## CeSc3(BO3)4 [R32], (01-12) surface, ending in half a plane of O over ScB, half a plane of O and O, from the bulk band edges
r²SCAN+U results
valence band maximum below the vacuum level: 4.60 eV

## MgO, sodium–vacancy pair moving on the magnesium sublattice, -3 charge state
DFT-r2SCAN results
remark: The guest and the vacancy have formal charges of one sign, so they may repel, and be kept together only by the definition
migration barrier in all three dimensions: 1.75 eV
highest saddle-point energy for solute jumps: 1.75 eV

## Ca2Rh3O8 [C2/m], (31-1) surface, ending in 2 O over Rh
DFT-r2SCAN results
occupied surface-state level above the bulk VBM: 0.11 eV
mean tensile surface stress (τ_11 + τ_22)/2: 1.0 N/m

## monoclinic Ni₅O₈ (110) [No. 12], outermost layer O, subsurface O and Ni
r²SCAN+U results
unoccupied surface-state position below the conduction band edge: 0.73 eV
mean tensile surface stress (τ_11 + τ_22)/2: 1.1 N/m

## BeGeN2 [Pna21], N on Ge's site, in equilibrium with the phases into which the crystal would decompose
r²SCAN with HSE06 band edges results
formation energy for E_F in the middle of the band gap: 7.51 eV

## orthorhombic Ba₂FeWO₆ [No. 71]
r²SCAN+U results
cell volume per atom: 13.6 Å³/atom
experiment: Ba2FeWO6 (I4/mmm): volume = 13.38 Å³/atom (diffraction)

## monoclinic Ca₂BiF [No. 14], tellurium at the bismuth position (Te_Bi), in the growth regime where the defect forms most readily
r²SCAN+rVV10 with HSE06 band edges results
remark: further charges may be stable
formation energy for E_F in the middle of the band gap: 0.23 eV

## triclinic Hg₂(H₄TeO₆)(H₆TeO₆)·2H₂O (010) [No. 2], outermost layer H (out of HO), subsurface O (out of HO), H (out of HO), H, O (out of HO) and O, from the bulk band edges
DFT-HSE06 results
CBM depth below vacuum: 1.69 eV